{"compound": "LiNiO2", "space_group": "P-1", "method": "DFT (r2SCAN)", "E_f [eV per atom]": -1.51, "experimental value": "LiNiO2 (R-3m): formation enthalpy = -593.2 kJ/mol (powder, 298 K, high-temperature oxide melt drop solution calorimetry)"}
{"compound": "Ba2Mg4PtZn3", "space_group": "P4mm", "method": "DFT (r2SCAN)", "E_f [eV per atom]": -0.32}
{"compound": "Zn3NiO4", "space_group": "Pm-3m", "method": "r2SCAN+U", "E_f [eV per atom]": -1.51}
{"compound": "SrZnSn", "space_group": "P63/mmc", "method": "DFT (r2SCAN)", "E_f [eV per atom]": -0.62}
{"compound": "LiSrGaP2", "space_group": "P21/c", "method": "DFT (PBE)", "E_f [eV per atom]": -0.84}
{"compound": "VCl3", "space_group": "R-3c", "method": "r2SCAN+U+rVV10", "E_f [eV per atom]": -1.43, "experimental value": "VCl3 (R-3): formation enthalpy = -580.7 kJ/mol (298 K)"}
{"compound": "TiRh7", "space_group": "Fm-3m", "method": "DFT (PBE)", "E_f [eV per atom]": -0.33}
{"compound": "NaCu2SiO4", "space_group": "I-42m", "method": "DFT (r2SCAN)", "E_f [eV per atom]": -1.76}
{"compound": "CaLuScO4", "space_group": "Pmc21", "method": "DFT (r2SCAN)", "E_f [eV per atom]": -3.66}
{"compound": "BiPtSe", "space_group": "P213", "method": "DFT (PBEsol)", "E_f [eV per atom]": -0.36}
{"compound": "BaPbV2O6", "space_group": "I4mm", "method": "r2SCAN+U", "E_f [eV per atom]": -2.46}
{"compound": "ThU2CO4", "space_group": "R-3m", "method": "DFT (r2SCAN)", "E_f [eV per atom]": -2.95}
{"compound": "B1 CsCl", "method": "r2SCAN+rVV10", "E_f [eV per atom]": -2.30, "experimental value": "CsCl (Pm-3m): formation enthalpy = -443.1 kJ/mol (298.15 K, evaluated thermochemical data)"}
{"compound": "Cs2CrP2", "space_group": "P-1", "method": "HSE06+D3", "E_f [eV per atom]": -0.37}
{"compound": "CsCu3Se3", "space_group": "Pm-3n", "method": "DFT (PBEsol)", "E_f [eV per atom]": -0.45}
{"compound": "BaLu2ZnO5", "space_group": "I4/mcm", "method": "DFT (r2SCAN)", "E_f [eV per atom]": -3.10}
{"compound": "Co5H", "space_group": "C2/c", "method": "DFT (r2SCAN)", "E_f [eV per atom]": 0.05}
{"compound": "SrPtZn2", "space_group": "R-3m", "method": "DFT (r2SCAN)", "E_f [eV per atom]": -0.55}
{"compound": "NaLaW2O8", "space_group": "I-4", "method": "DFT (r2SCAN)", "E_f [eV per atom]": -2.75}
{"compound": "TlMnO2", "space_group": "P-1", "method": "r2SCAN+U+rVV10", "E_f [eV per atom]": -1.51}
{"compound": "K2Ag(CN)2", "space_group": "P-1", "method": "DFT (r2SCAN)", "E_f [eV per atom]": -0.09}
{"compound": "ThTi2N4", "space_group": "P21/m", "method": "DFT (r2SCAN)", "E_f [eV per atom]": -1.68}
{"compound": "NiMn2VO6", "space_group": "P1", "method": "r2SCAN+U+rVV10", "E_f [eV per atom]": -1.97}
{"compound": "URu2Si2", "space_group": "I4/mmm", "method": "DFT (PBE)", "E_f [eV per atom]": -0.67}